Task: estimate the DFT (PBEsol) result for hexagonal intermetallic Ag2Cu3In (No. 189).
Answer: C33 210.3 GPa, C44 37.95 GPa, ħω_p (directional average) 7.714 eV, ħω_p,ab 7.101 eV, Drude plasma energy ħω_p along the c axis 8.812 eV and (ρλ)_avg over directions 9.373 10⁻¹⁶ Ω m²

Q: What does optB88-vdW give for AlAu2Cu9 (P-3m1)?
A: The DOS within ~0.4 eV of E_F is 0.304 states/eV per atom.

Q: What does OFR2 give for MgSO4 (I-4) (-0.5% uniaxial strain along [001])?
A: The atomic volume is 16.0 Å³ per atom.
Experimentally, unstrained MgSO4 (Pnma) has a volume of 11.35 Å³/atom (diffraction).

Task: estimate the r2SCAN+D3(BJ) result for rhombohedral platinum telluride PtTe (No. 166).
Answer: wavenumber of the lowest-lying optical phonon at the Brillouin zone centre (negative if imaginary) 88.29 1/cm

Task: estimate the DFT (r2SCAN) result for tetragonal Mg4GeS5 (No. 79) (remark: without LO-TO splitting).
Answer: top zone-centre optical mode 294 1/cm

Q: What does DFT (r2SCAN) give for rhombohedral intermetallic Ca2CuZn3 (No. 166)?
A: The phonon-limited basal-plane resistivity at room temperature is 15.47 μΩ cm, the c-axis ρ_e-ph at room temperature is 18.90 μΩ cm, the λ is 0.446 and the electronic mean free path at room temperature is 7.417 nm.

Task: estimate the PET-OMAD-S (machine-learned potential) result for orthorhombic SnZn3Se2Te2 (No. 38).
Answer: B_0 46 GPa

Task: estimate the DFT (r2SCAN) result for tetragonal cesium rubidium iodide CsRbI2 (No. 123).
Answer: atomic volume 46.3 Å³ per atom

Q: What does DFT (r2SCAN) give for rhombohedral BSiPN4 (No. 146)?
A: The electron effective mass m* is 1.56 m_0.

Q: What does PBEsol+U give for HfNb2WO10 (P4mm)?
A: The electron effective mass m* is 0.84 m_0.

Q: What does DFT (r2SCAN) give for tetragonal Ga2BP3 (No. 119)?
A: The calculated minimum direct band gap is 0.935 eV.

Task: estimate the DFT (PBEsol) result for hexagonal intermetallic TiCu2Ga (No. 194).
Answer: C33 264.7 GPa, C44 64.68 GPa, Poisson's ratio from the Hill-averaged bulk and shear moduli 0.297, longitudinal sound speed in the polycrystalline material 5.663 km/s, S-wave velocity of the polycrystalline material 3.044 km/s and Debye temperature derived from elastic moduli 424.1 K

Task: estimate the SevenNet-0+D3(BJ) (machine-learned potential) result for Mg2Si (Fm-3m) (+2% biaxial strain in the (111) plane).
Answer: atomic volume 21.1 Å³ per atom
Experimentally, unstrained Mg2Si (Fm-3m) has a volume of 21.22 Å³/atom (diffraction).

Task: estimate the DFT (r2SCAN) result for triclinic calcium platinum selenide CaPtSe6 (No. 2).
Answer: calculated electronic band gap 0.82 eV

Q: What does DFT-LDA give for monoclinic MgGa2GeN4 (No. 6) (remark: doubtful: it includes the strain energy of another functional's geometry)?
A: The enthalpy of formation is -0.73 eV per atom.

Q: What does EAM (force field) give for monoclinic intermetallic AgAl7 (No. 10)?
A: The atomic volume is 16.6 Å³ per atom.

Task: estimate the SevenNet-l3i5 (machine-learned potential) result for orthorhombic Cs2Mn4Se3S (No. 38) (remark: not the ground state; doubtful: it relaxed to a cell whose proportions differ from the given one's by over 8%).
Answer: B_0 23 GPa

Q: What does hybrid DFT (HSE06) give for orthorhombic KCaClBr2 (No. 63)?
A: The atomic volume is 31.4 Å³ per atom.

Q: What does DFT (r2SCAN) give for tetragonal intermetallic Sc3Zn2Sn (No. 123)?
A: The atomic volume is 19.8 Å³ per atom.

Q: What does DFT (PBEsol) give for rhombohedral cesium sodium yttrium chloride CsNa2YCl6 (No. 146) (remark: without LO-TO splitting)?
A: The top zone-centre optical mode is 265 1/cm.

Q: What does PET-OMAD-S (machine-learned potential) give for rhombohedral Cd3MgS2Te2 (No. 160)?
A: The enthalpy of formation is -0.60 eV per atom.

Q: What does HSEsol give for monoclinic indium gallium aluminum antimonide In2GaAlSb4 (No. 6)?
A: The calculated minimum direct band gap is 0.359 eV.

Q: What does hybrid DFT (HSE06) give for hexagonal zirconium(II) oxide (No. 189) (+1.6% axial strain along [1-100] at fixed cross-section)?
A: The calculated electronic band gap is 0.00 eV.

Task: estimate the hybrid DFT (HSE06) result for cinnabar-type mercury(II) telluride (-2% equibiaxial strain in (11-20)).
Answer: relative change in the (11-20) interplanar spacing 0.838 %